Calculated properties

Within DFT-r2SCAN, La3Al2CrO9 (space group C2) is found to have a theoretical energy band gap of 3.07 eV.

Within DFT-HSE06, ScVO4 (scandium vanadate) (space group C2/m) is found to have a theoretical energy band gap of 4.39 eV. In the lab, ScVO4 (I41/amd) shows an optical gap of 3.49 eV (77 K, lowest band of the luminescence excitation spectrum).

Within DFT-HSE06, Cs2BaF4 (space group I4/mmm) is found to have a theoretical energy band gap of 6.98 eV.

MgCdZnTeO6 (space group Pna21) was studied in DFT-HSE06, where its theoretical energy band gap equals 3.22 eV.

Zn4Ga6O12S (space group I-43m) was studied in DFT-HSE06, where its theoretical energy band gap equals 4.02 eV.

Within r²SCAN+rVV10, ZnIn2GeN4 (space group I-42m) is found to have a theoretical energy band gap of 0.77 eV.

CsNaSr6Nb16O32 (space group Pm) was studied in DFT-r2SCAN, where its theoretical energy band gap equals 0.00 eV.

Within DFT-r2SCAN, Be3CdPo4 (space group I-42m) is found to have a theoretical energy band gap of 1.37 eV.